First-principles data

MgHgZnSe3 (magnesium mercury zinc selenide) [P3m1, no. 156], neutral Hg-on-Se antisite defect (next to 1 Mg and 3 Zn), 24-atom cell, μ_i = μ_i(pure element) | LDA | formation energy: 2.94 eV
Rb2KMnF6 [I4/m], neutral Rb vacancy, 30-atom cell, from the pure elements | r2SCAN+rVV10 (remark: doubtful: it includes the strain energy of another functional's geometry) | formation energy: 4.08 eV
Ba2V2O7 (barium vanadium oxide) [C2/m, no. 12] | HSE | calculated band gap: 5.01 eV; vs experiment: Ba2V2O7 (P-1): band gap 3.09 eV (powder, UV-visible absorption edge)
Pt2TiSSe5 [P3m1, no. 156], I substituting for S, 1 out of 4 | r²SCAN (remark: doubtful: it includes the strain energy of another functional's geometry) | substitution energy: 0.80 eV
In4GaP5 (indium gallium phosphide) [I-4, no. 82], (100) surface, 13.7 Å slab | optB88-vdW | ionization energy: 4.52 eV
Sr2PtH6 (strontium platinum hydride) [Cmce, no. 64], (110) surface, 10.3 Å slab | r²SCAN | ionization energy: 3.98 eV
Ti2ZnO [P21/m] | r²SCAN | density of states within about 0.4 eV of the Fermi level: 0.645 states/eV per atom
LaYCrN4 (lanthanum yttrium chromium nitride) [P21/m, no. 11], (100) surface, 10.5 Å slab | r²SCAN | electron affinity: 3.90 eV